DFT results

HSE06+BSE gives trigonal PbAg<sub>2</sub>C<sub>2</sub>O<sub>6</sub> (space group P-3, trigonal) an E<sub>b</sub>^exc of the direct-exciton ground state of 0.888 eV, an E<sub>X</sub> (lowest bright state) of 3.514 eV and an index of refraction at 589 nm (excitons included) of 2.046.

r2SCAN predicts that gamma-Ge3N4 (space group Fd-3m) has a strong-absorption onset (α = 10 μm⁻¹) of 4.261 eV, an optical reflectance for 589 nm light of 19.44 %, an index of refraction n for 589 nm light of 2.577, an extinction coefficient k at 589 nm of 0.000, an index of refraction n for 193 nm light of 3.092 and an extinction coefficient k at 193 nm of 0.972. Measurements on Ge3N4 (Fd-3m) find a refractive index of 2.4 (Brillouin scattering combined with laser ultrasonics).

PBEsol gives monoclinic GeSi<sub>13</sub> (space group Cm, monoclinic) (-1.6% uniaxial strain along [010]) a calculated min. direct gap of 0.631 eV.

r2SCAN predicts that tetragonal Ta<sub>5</sub>Mn<sub>4</sub>Ir (space group P4/mmm, tetragonal) has an incompressibility of 259 GPa.